DFT results

compound & space group & case & functional & remark & result & experiment \\
\hline
zinc-blende BeS & F-43m & -1% uniaxial strain along [001] & PBEsol+D3(BJ)-ATM & - & average high-frequency dielectric constant 5.434; directionally averaged long-wavelength refractive index 2.331; refractive index difference ne − no -0.009 & - \\
ordered NbAs0.25P0.75 & Cc & 50% unlike-species pairs, Cc ordering & DFT (LDA) & doubtful: it includes the strain energy of another functional's geometry & formation energy -1.01 eV/atom & - \\
half-Heusler LiZnAs & F-43m & - & DFT (LDA) & - & isotropic Poisson ratio (VRH) 0.211; longitudinal acoustic velocity (polycrystalline average) 5.096 km/s; polycrystalline transverse sound velocity 3.085 km/s; Debye temperature ΘD from the average sound velocity 400.0 K & - \\
Ta2MnFe & P4/mmm & - & DFT-r2SCAN & - & net spin moment 0.22 μB per atom & - \\
cubic SrTiO3 & Pm-3m & ε_biax = +2% in the (110) plane, all other strains zero & DFT-PBEsol & - & calculated Eg^dir 1.998 eV & unstrained SrTiO3 (Pm-3m): smallest direct gap = 3.74 eV (photoelectrolysis quantum efficiency) \\
CaMg2Bi2 & P-3m1 & - & GW (G0W0@PBE) & - & calculated band gap Eg 1.09 eV & - \\
ordered Sn0.375Si0.625 & R3m & - & PET-OMat-S (machine-learned potential) & - & bulk modulus B0 59 GPa & - \\
SiO2 & I41/amd & - & BKS (force field) & doubtful & structural energy difference relative to the Cm form -255.1 meV/atom & - \\
Hf3GeO8 & P-43m & -2% biaxial strain in the (111) plane & SevenNet-l3i5 (machine-learned potential) & - & elastic strain energy 8.158 meV/atom; mean biaxial stress (tension positive) -6.036 GPa & - \\
FeCo2Pt & P2/m & - & SevenNet-l3i5 (machine-learned potential) & - & min. optical phonon freq. at Γ (imag. as negative) -31.15 cm⁻¹ & - \\
FeCo3 & Pm-3m & - & optB88-vdW & - & net spin moment 1.82 μB per atom & - \\
InBAsSb & Pmm2 & +1% biaxial strain in the (001) plane, other dimensions held & PET-MAD-S 1.6 (machine-learned potential) & doubtful: it relaxed to a cell whose proportions differ from the given one's by over 8% & elastic strain energy 1.935 meV/atom; mean biaxial stress (tension positive) 1.346 GPa & - \\
HfNb5N6 & R32 & - & PET-MAD-S 1.6 (machine-learned potential) & - & min. optical phonon freq. at Γ (imag. as negative) 162.5 cm⁻¹ & - \\
WHfS3Te & P3m1 & on the lattice of WMoS3Te & rev-vdW-DF2 & - & mean nearest-neighbour (NN) spacing 2.526 angstrom; ⟨d⟩ from the Hf site to its 6 NNs 2.700 angstrom & - \\
TaHf5C4Si2 & P-3m1 & - & PET-OMat-S (machine-learned potential) & - & shear modulus (VRH average) 117.8 GPa; E_Hill 292.8 GPa; elastic modulus C11 330.3 GPa; elastic modulus C12 105.6 GPa; elastic modulus C13 123.3 GPa; elastic modulus C33 340.9 GPa & - \\
InGaAl2N4 & P-6m2 & - & HSE06@PBE & - & calculated band gap Eg 2.52 eV & - \\
SbAlP2 & P-4m2 & - & DFT (LDA) & - & volume per atom 24.0 Å³ per atom & - \\
Pt2NiAg2Cu7 & Pmmm & - & DFT-PBEsol & - & formation energy -0.01 eV/atom & - \\
CdSe & Fm-3m & - & DFT-PBE & doubtful: it includes the strain energy of another functional's geometry & relative energy vs. the sphalerite-type polymorph 144.8 meV/atom & - \\
VTaC2 & P4/mmm & - & DFT-r2SCAN & - & formation energy -0.62 eV/atom & - \\
Ti & Im-3m & - & DFT-PBE & - & electronic density of states near the Fermi level (within about 0.2 eV) 2.305 states/eV per atom; average vF 2.974 10⁵ m/s & - \\
cubic BaCl2 & Fm-3m & - & DFT-r2SCAN & - & volume per atom 33.4 Å³ per atom & volume = 32.95 Å³/atom (diffraction) \\
VNiZn & Imm2 & - & PET-OMat-S (machine-learned potential) & - & min. optical phonon freq. at Γ (imag. as negative) 152.3 cm⁻¹ & - \\
delta′-Ti2N & I41/amd & -2.4% biaxial strain in the (001) plane & PET-MAD-S 1.6 (machine-learned potential) & - & volume per atom 12.2 Å³ per atom & unstrained Ti2N (I41/amd): volume = 12.58 Å³/atom (diffraction) \\